ZrMnPt2 (#119) was studied in DFT-r2SCAN, where its mean atomic volume equals 16.4 Å^3/atom.
NaEu2Se3 (#71) was studied in r2SCAN+rVV10, where its mean atomic volume equals 27.0 Å^3/atom.
Within DFT-r2SCAN, Pd8Bi2Te (C2/m) is found to have a mean atomic volume of 17.7 Å^3/atom.
Within DFT-r2SCAN, La3Pt4As4 (#71) is found to have a mean atomic volume of 21.4 Å^3/atom.
In experiments on Te2I (Pnma), the volume is 35.98 Å³/atom (diffraction). Within r2SCAN+rVV10, ditellurium iodide (#62) is found to have a mean atomic volume of 37.1 Å^3/atom.
V4CoGaC2 (#187) was studied in DFT-r2SCAN, where its mean atomic volume equals 11.3 Å^3/atom.
Within DFT-r2SCAN, Au4InSi (#2) is found to have a mean atomic volume of 19.6 Å^3/atom.
Within r2SCAN+rVV10, C10H12CuN4O6 (#2) is found to have a mean atomic volume of 8.9 Å^3/atom.
Within DFT-r2SCAN, YAg3S3 (#148) is found to have a mean atomic volume of 21.5 Å^3/atom.
Within DFT-r2SCAN, GdIr3B2 (#191) is found to have a mean atomic volume of 13.4 Å^3/atom.
ordered Cs0.5Rb0.5Br (#123) was studied in r2SCAN+rVV10, where its mean atomic volume equals 36.2 Å^3/atom.
Ca2VO4 (#14) was studied in r2SCAN+U, where its mean atomic volume equals 13.2 Å^3/atom.
Within DFT-r2SCAN, Ca2Rh5InAs2 (#127) is found to have a mean atomic volume of 17.2 Å^3/atom.
NH4PH2S2 (#67) was studied in r2SCAN+rVV10, where its mean atomic volume equals 12.2 Å^3/atom.
Rb2IrCl6 (#225) was studied in r2SCAN+rVV10, where its mean atomic volume equals 25.9 Å^3/atom.
Na2Ca3NpO6 (#12) was studied in DFT-r2SCAN, where its mean atomic volume equals 13.7 Å^3/atom.